| Crystal | Space group | System | Functional | Remark | V/N [Å3/atom] | measured |
|---|---|---|---|---|---|---|
| PdS | P42/mmc | - | DFT (r2SCAN) | - | 19 | PdS (P42/m): volume = 17.07 Å³/atom (diffraction) |
| V<sub>4</sub>C<sub>3</sub>Si | No. 194 | - | DFT-PBEsol | - | 10 | - |
| Li2O | Fm-3m | +3.6% biaxial strain in the (001) plane | SevenNet-l3i5 (machine-learned potential) | - | 9 | unstrained Li2O (Fm-3m): volume = 8.19 Å³/atom (diffraction) |
| AuCdIn<sub>8</sub> | No. 21 | - | DFT-PBEsol | - | 25 | - |
| Sc3V3Bi2 | Amm2 | at 0.5 GPa | DFT-PBE | doubtful | 20 | - |
| CaCu<sub>5</sub> | No. 191 | - | DFT-PBE | - | 15 | - |
| bismuth dioxide (BiO<sub>2</sub>) | No. 136 | rutile-type starting structure | DFT (r2SCAN) | - | 15 | BiO2 (P21/m): volume = 23.80 Å³/atom (298 K, diffraction) |
| ErHfC<sub>4</sub> | No. 47 | +0.5% (010) biaxial strain | PET-OMat-S (machine-learned potential) | - | 10 | - |
| ordered GaSb<sub>0.25</sub>As<sub>0.75</sub> | No. 215 | - | PET-OMat-S (machine-learned potential) | - | 25 | - |
| CSi<sub>3</sub> | No. 156 | - | GFN1-xTB (tight binding) | - | 16 | - |
| LiCaAlP<sub>2</sub> | No. 47 | - | PET-OMat-S (machine-learned potential) | - | 24 | - |
| BaCdAsF | P4/nmm | - | DFT-PBEsol | - | 23 | - |
| antifluorite diiridium phosphide | - | - | DFT-PBEsol | - | 14 | volume = 14.19 Å³/atom (diffraction) |
| CrTiSiN | R3m | +1% biaxial strain in the (0001) plane | MACE-MPA-0 (machine-learned potential) | - | 12 | - |
| Ba<sub>2</sub>FeTeO<sub>6</sub> | No. 123 | 67% unlike-species pairs, P4/mmm ordering | DFT-PBEsol | - | 14 | - |
| InAl3N4 | Cm | - | MACE-MPA-0 (machine-learned potential) | - | 12 | - |
| Ge<sub>2</sub>N<sub>2</sub>O | No. 44 | - | DFT-PBEsol | - | 14 | Ge2N2O (Cmc21): volume = 13.68 Å³/atom (diffraction) |
| ordered CdSe<sub>0.75</sub>Te<sub>0.25</sub> | No. 156 | +1.5% [0001] uniaxial strain | DFT-PBEsol | - | 30 | - |
| PtAg | No. 187 | +2.25% [0001] uniaxial strain | AM05 | - | 16 | - |
| Mo3TlTe3 | P63/m | -1.6% uniaxial strain along [0001] | PET-MAD-S 1.6 (machine-learned potential) | - | 27 | unstrained Mo3TlTe3 (P63/m): volume = 25.20 Å³/atom (diffraction) |
| Cu<sub>2</sub>CoMnO<sub>4</sub> | No. 119 | - | MACE-MPA-0 (machine-learned potential) | doubtful: it relaxed to a cell whose proportions differ from the given one's by over 8% | 11 | - |
| Sr<sub>2</sub>CuCl<sub>4</sub>I<sub>2</sub> | No. 139 | at 4.5 gigapascals | CHGNet 0.3.0 (machine-learned potential) | - | 28 | - |
| TaW<sub>3</sub>S<sub>4</sub>Se<sub>4</sub> | No. 156 | - | PBE+D3(BJ) | - | 19 | - |
| Li<sub>4</sub>TiS<sub>4</sub> | No. 121 | - | DFT-PBEsol | - | 20 | - |
| NaAs | No. 123 | - | PBE+D3 | - | 19 | - |
| ordered In<sub>0.5</sub>Ga<sub>0.5</sub>As<sub>0.5</sub>Sb<sub>0.5</sub> | No. 25 | - | DFT-PBEsol | - | 28 | - |
| ordered Si<sub>0.5</sub>Ge<sub>0.5</sub> | No. 11 | -1% (001) biaxial strain | MACE-MPA-0 (machine-learned potential) | - | 21 | - |
| HfZr3O8 | P-4m2 | - | r2SCAN+rVV10 | - | 11 | - |
| Sr<sub>2</sub>ZrSnO<sub>6</sub> | No. 123 | - | DFT (LDA) | - | 13 | - |
| ordered In<sub>0.25</sub>Ga<sub>0.75</sub>N | No. 156 | - | DFT-PBEsol | - | 12 | - |
| Fe<sub>5</sub>CoSe<sub>6</sub> | No. 164 | +0.75% [11-20] uniaxial strain | DFT-PBE | - | 16 | - |
| Fe<sub>12</sub>As<sub>3</sub>P<sub>4</sub> | No. 174 | - | DFT-PBE | - | 12 | - |